Within Stillinger-Weber (force field), trigonal Cd8 Se5 Te3 (space group P3m1) (-2% (0001) biaxial strain) is found to have an atomic volume of 29.1 Å^3/atom. Within GGA-PBEsol, orthorhombic Cd1 Mn1 Te2 (space group Pmmm) is found to have an atomic volume of 24.9 Å^3/atom. Within GGA-PBEsol, Ni4Si3Ge (space group Pm) (-1.2% biaxial strain in the (010) plane) is found to have an atomic volume of 12.1 Å^3/atom. Within GGA-PBEsol, rhombohedral Mg3 Se4 Zn1 (space group R3̄m) is found to have an atomic volume of 19.8 Å^3/atom. Within PET-OMat-S (machine-learned potential), δ-HfN (-0.5% (001) biaxial strain) is found to have an atomic volume of 11.6 Å^3/atom. Experiment gives unstrained HfN (Fm-3m) a volume of 11.53 Å³/atom (diffraction). Sr3ZrHfTiO9 (space group Amm2) (+0.75% biaxial strain in the (100) plane) was studied in DFT-LDA, where its atomic volume equals 13.1 Å^3/atom. rocksalt TaC was studied in GGA-PBE, where its atomic volume equals 11.2 Å^3/atom. Experiment gives it a volume of 11.04 Å³/atom (diffraction). B4 MgO was studied in PET-MAD-S 1.6 (machine-learned potential), where its atomic volume equals 11.8 Å^3/atom. Measurements on MgO (Fm-3m) find a volume of 9.28 Å³/atom (77 K, diffraction). Within PET-OMat-S (machine-learned potential), monoclinic As3 K5 Sn1 (space group P2₁/c) (+1% (001) biaxial strain) is found to have an atomic volume of 34.1 Å^3/atom. Experiment gives unstrained As3 K5 Sn1 (P21/c) a volume of 32.29 Å³/atom (293 K, diffraction). trigonal Al1 As1 O4 (space group P3₁21) was studied in GGA-PBE, where its atomic volume equals 14.6 Å^3/atom. As measured, Al1 As1 O4 (P3121) has a volume of 13.63 Å³/atom (293 K, diffraction). Within DFT-LDA, tetragonal C2 Co6 Ge1 Zn1 (space group P4/mmm) (+1.6% (001) biaxial strain) is found to have an atomic volume of 10.0 Å^3/atom. Within GGA-PBEsol, tetragonal Bi1 Ge1 Sb1 Te4 (space group I4̄m2) is found to have an atomic volume of 31.5 Å^3/atom. cubic double perovskite BaBiO₃ was studied in SevenNet-l3i5 (machine-learned potential), where its atomic volume equals 17.4 Å^3/atom. Measurements on BaBiO3 (Fm-3m) find a volume of 16.90 Å³/atom (diffraction). trigonal C2 Mo3 N2 Nb1 (space group P3m1) was studied in r2SCAN+D3(BJ), where its atomic volume equals 10.3 Å^3/atom. Within r2SCAN+rVV10, tetragonal Lu2 Mg1 O4 (space group I4/mmm) is found to have an atomic volume of 11.4 Å^3/atom. Within GFN1-xTB (tight binding), trigonal C1 Ge3 (space group P3m1) is found to have an atomic volume of 18.4 Å^3/atom. KLaTiO4 (space group P4/nmm) was studied in CHGNet 0.3.0 (machine-learned potential), where its atomic volume equals 14.6 Å^3/atom. As measured, it has a volume of 14.20 Å³/atom (298 K, diffraction). monoclinic Hf1 N4 Nb2 Ti1 (space group P2/m) (+1.5% (001) biaxial strain) was studied in PET-MAD-S 1.6 (machine-learned potential), where its atomic volume equals 10.8 Å^3/atom. Within PET-OMat-S (machine-learned potential), tetragonal Cr2 O4 Zn1 (space group I4₁/amd) (remark: doubtful) is found to have an atomic volume of 10.9 Å^3/atom. When Cr2 O4 Zn1 (Fd-3m) is measured, the volume is 10.32 Å³/atom (298 K, diffraction). Within GGA-PBEsol, monoclinic Al1 As4 In4 N1 (space group Cm) is found to have an atomic volume of 23.5 Å^3/atom. monoclinic Ag6 O7 V2 (space group P2/c) was studied in PBE+U, where its atomic volume equals 15.8 Å^3/atom. Within r2SCAN meta-GGA, Pb2BiNbO6 (space group Amm2) is found to have an atomic volume of 17.0 Å^3/atom. Li2FeNi3O8 (space group R-3m) (+1.5% uniaxial strain along [0001]) was studied in PET-OMat-S (machine-learned potential), where its atomic volume equals 9.8 Å^3/atom. Within SevenNet-0 (machine-learned potential), thiospinel CuIr₂S₄ (space group Fd3̄m) is found to have an atomic volume of 17.5 Å^3/atom. Experimentally, it has a volume of 17.05 Å³/atom (295 K, diffraction).